First-principles data

formula; space group; case; functional; remark; result; experiment
VWS2Te2; -; nanosheet; r²SCAN; -; "density of states within about 0.2 eV of the Fermi energy 0.334 states/eV per atom; spin polarisation near the Fermi level -39.49 %; largest on-site spin moment 0.787 μB"; -
PtNi; R-3m, #166; -; r²SCAN; -; "density of states within about 0.2 eV of the Fermi energy 1.096 states/eV per atom; average Fermi velocity 3.744 10⁵ m/s; spin polarisation near the Fermi level -64.07 %; largest on-site spin moment 0.917 μB"; Ni0.5Pt0.5 (alloy, Fm-3m): ordered moment = 0.28 μB (for Ni, magnetic diffuse neutron scattering)
VC; P-6m2; -; LDA; -; "density of states within about 0.2 eV of the Fermi energy 1.104 states/eV per atom; average Fermi velocity 2.523 10⁵ m/s; largest on-site spin moment 0.001 μB"; -
1T-TiSe2; -; -; r²SCAN; -; "density of states within about 0.2 eV of the Fermi energy 0.229 states/eV per atom; average Fermi velocity 3.237 10⁵ m/s"; -
Fe4STe3; Pmm2; +2% biaxial strain in the (100) plane; GGA-PBEsol; doubtful; "density of states within about 0.2 eV of the Fermi energy 0.765 states/eV per atom; spin polarisation near the Fermi level -15.88 %; largest on-site spin moment 2.013 μB; total energy per atom referenced to zero strain 2.052 meV/atom; mean in-plane stress (negative in compression) 0.884 GPa"; -
TiHf2CN2; I4mm, #107; ε_biax = +1% in the (001) plane; GGA-PBEsol; -; "density of states within about 0.2 eV of the Fermi energy 0.328 states/eV per atom; total energy per atom referenced to zero strain 4.350 meV/atom; mean in-plane stress (negative in compression) 6.207 GPa"; -
Ni2Co2GeSi3; Pm, #6; ε_biax = +2.4% in the (001) plane; WC; -; "density of states within about 0.2 eV of the Fermi energy 0.390 states/eV per atom; total energy per atom referenced to zero strain 12.76 meV/atom; mean in-plane stress (negative in compression) 6.839 GPa"; -
NaTiO2; R-3m; -; r²SCAN+rVV10; -; "density of states within about 0.2 eV of the Fermi energy 0.550 states/eV per atom; average Fermi velocity 2.064 10⁵ m/s; spin polarisation near the Fermi level 72.82 %; largest on-site spin moment 0.524 μB"; -